| crystal | symmetry | case | experiment | theory | cell volume per atom [Å³ per atom] |
|---|---|---|---|---|---|
| ordered Sn0.5Si0.125Ge0.375 | Cm | - | - | GFN1-xTB (tight binding) | 28 |
| Zn2Mg3Au | Amm2 | - | - | PET-OMat-S (machine-learned potential) | 18 |
| TiTa4VC6 | P-3m1 | - | - | DFT (PBEsol) | 10 |
| CdAuCs2I | P4/nmm | under 6 GPa | - | DFT (r2SCAN) | 33 |
| Cd4Mg2SeTe5 | P3m1 | - | - | DFT (r2SCAN) | 34 |
| GaInBP3 | Cm | - | - | PET-MAD-S 1.6 (machine-learned potential) | 18 |
| ordered Ge0.3Si0.7 | Imm2 | - | - | DFT (r2SCAN) | 21 |
| half-Heusler BiIrHf | F-43m | - | - | r2SCAN+rVV10 | 22 |
| HfIn3Sc3Se8 | R-3m | - | - | DFT (PBEsol) | 25 |
| Zn2Cd2Mg2Te5Se | Pm | - | - | DFT (PBEsol) | 31 |
| AlB2P2As | Imm2 | - | - | SevenNet-0 (machine-learned potential) | 15 |
| silver aluminium selenide (AgAlSe2) | P-4m2 | - | AgAlSe2 (I-42d): volume = 23.83 Å³/atom (diffraction) | DFT (r2SCAN) | 25 |
| GaMnInF6 | P312 | ε_biax = +1.5% in the (0001) plane | - | hybrid DFT (HSE06) | 17 |
| YBa | P-3m1 | - | - | HSE03+SOC | 44 |
| ruthenium(IV) oxide (RuO2) | P4_2/mnm | +0.5% uniaxial deformation along [100] | unstrained RuO2 (P42/mnm): volume = 10.46 Å³/atom (diffraction) | CHGNet 0.3.0 (machine-learned potential) | 11 |
| B2PSb | I-42d | - | - | PET-OMAD-S (machine-learned potential) | 14 |
| Ru4Sr2Si2AsP | Amm2 | -1% uniaxial deformation along [010] | - | DFT (PBEsol) | 18 |
| CdCu2SiSTe2Se | Cm | - | - | DFT (r2SCAN) | 24 |
| Tl2HSBr | P4mm | - | - | PET-OMat-S (machine-learned potential) | 28 |
| dinickel silicide (Ni2Si) | P-62m | - | Ni2Si (P63/mmc): volume = 10.51 Å³/atom (diffraction) | DFT (PBEsol) | 11 |
| ZnAg2SiSe2S2 | Pc | - | - | DFT (r2SCAN) | 22 |
| SnPb2SrO | P4/mmm | - | - | hybrid DFT (HSE06) | 26 |
| InNaGeO4 | I-4 | - | - | DFT (r2SCAN) | 16 |
| ordered In0.6Ga0.4Sb | R3m | - | - | DFT (PBEsol) | 32 |
| Mo2Ti | Cmcm | - | - | DFT (r2SCAN) | 16 |
| RhCa2 | I4/mmm | - | - | TM | 26 |
| kesterite-type ZnCu2GeTe4 | - | ε_biax = -0.5% in the (001) plane | - | r2SCAN+D3(BJ)-ATM+SOC | 27 |
| Al2ScYN4 | C2/m | ε_biax = +3% in the (001) plane | - | DFT (r2SCAN) | 11 |
| Cd3HgSTe3 | Pm | at 1.5 GPa | - | r2SCANh | 31 |
| Ga2BN2P | Imm2 | - | - | SCAN+rVV10 | 12 |
| PbLaKSeTe2 | Cmcm | - | - | DFT (r2SCAN) | 38 |
| delafossite silver aluminate | R-3m | -0.75% uniaxial deformation along [1-100] | unstrained AgAlO2 (P63/mmc): volume = 11.09 Å³/atom (diffraction) | PET-OMAD-S (machine-learned potential) | 11 |